Computed values

compound & symmetry & case & theory & remark & result & expt. \\
\hline
Ga$_{2}$AlAs$_{3}$ & C222$_{1}$ & - & SevenNet-0 (machine-learned potential) & - & energy of formation -0.40 eV/atom & - \\
spinel CdAl$_{2}$O$_{4}$ & Fd-3m & ε_[001] = -0.8%, uniaxial & GLLB-SC & - & computed smallest direct gap 5.050 eV & - \\
Ba$_{2}$TiTaO$_{6}$ & P4/mmm & +2% (001) biaxial strain & DFT (PBE) & - & density of states within about 0.2 eV of the Fermi level 0.248 states/eV per atom; energy relative to the unstrained cell 10.48 meV/atom; mean in-plane stress, positive in tension 6.283 GPa & - \\
EuMnSiO$_{4}$ & P2$_{1}$2$_{1}$2$_{1}$ & - & PBE+U & - & net moment 0.00 μB/atom & - \\
cubic CaZrO3 & Pm-3m & at 1.5 GPa & DFT (PBEsol) & without LO-TO splitting & top optical phonon 622 cm-1 & - \\
thortveitite-type Mg$_{2}$As$_{2}$O$_{7}$ & - & ε_[100] = +1%, uniaxial & PET-OMat-S (machine-learned potential) & - & volume 12.4 Å³/atom & unstrained Mg2As2O7 (C2/m): volume = 11.77 Å³/atom (diffraction) \\
Bi$_{3}$Sb & Pm & ε_[001] = +1.5%, uniaxial & DFT (PBEsol) & - & volume 33.8 Å³/atom & - \\
Ge$_{2}$Si & C2/m & external pressure of 8 GPa & PET-OMat-S (machine-learned potential) & - & volume 20.5 Å³/atom & - \\
ScSi$_{2}$TaO$_{8}$ & I-4m2 & - & DFT (PBEsol) & - & volume 10.4 Å³/atom & - \\
HgZnS$_{2}$ & P4/mmm & - & PET-OMAD-S (machine-learned potential) & - & volume 18.2 Å³/atom & - \\
MnFePtNi9 & P4mm & -2.4% biaxial strain in the (110) plane & DFT (PBEsol) & - & strain normal to the (110) plane 1.897 % & - \\
Ni$_{6}$GaAl & P4/mmm & external pressure of 3 GPa & DFT (PBEsol) & doubtful: the average over energy may be far from the value at the Fermi level itself, and can even change the other way & density of states within about 0.2 eV of the Fermi level 0.902 states/eV per atom & - \\
FeBr$_{2}$ & - & two-dimensional structure & DFT (LDA) & - & work function 5.24 eV & - \\
Mo$_{2}$Se$_{3}$Te & P3m1 & - & PBE0@PBE & - & computed smallest direct gap 2.264 eV & Mo2Se3Te (alloy, P63/mmc): optical gap = 1.42 eV (1 layer, photoluminescence peak) \\
Sc$_{3}$AlN$_{4}$ & C2/m & -1.6% (001) biaxial strain & DFT (PBEsol) & - & energy relative to the unstrained cell 8.381 meV/atom; mean in-plane stress, positive in tension -8.243 GPa & - \\
NiCu$_{3}$Al$_{4}$ & P4/mmm & - & PET-OMat-S (machine-learned potential) & - & elastic constant C44 71.67 GPa; Poisson's ratio (Hill average) 0.384 & - \\
Fe$_{2}$Co$_{2}$Pt & R3m & - & EAM (force field) & - & bulk modulus 157 GPa & - \\
Sn$_{7}$ZnO$_{8}$ & Cm & +2% strain along [100], no Poisson relaxation & DFT (LDA) & - & hole mass (harmonic mean over directions) 2.280 m_e & - \\
Ag$_{3}$Al$_{4}$ & I4/mmm & - & PET-OMAD-S (machine-learned potential) & - & bulk modulus 95 GPa & - \\
hexagonal Rb$_{3}$Sb & P6$_{3}$/mmc & - & DFT (PBEsol) & - & lowest optical phonon at the zone centre (negative if imaginary) 30.28 cm⁻¹ & - \\
CdZnW$_{2}$O$_{8}$ & P2 & - & HSE06@PBE & - & computed smallest direct gap 4.737 eV & - \\
Pb$_{2}$BiTaS$_{6}$ & C2/m & - & SevenNet-l3i5 (machine-learned potential) & without LO-TO splitting & top optical phonon 391 cm-1 & - \\
TlGaOSe & Pmm2 & - & DFT (PBEsol) & - & energy of formation -0.84 eV/atom & - \\
Ca$_{2}$Mg$_{4}$PBi$_{3}$ & Cm & - & DFT (LDA) & - & hole mass (harmonic mean over directions) 0.140 m_e & - \\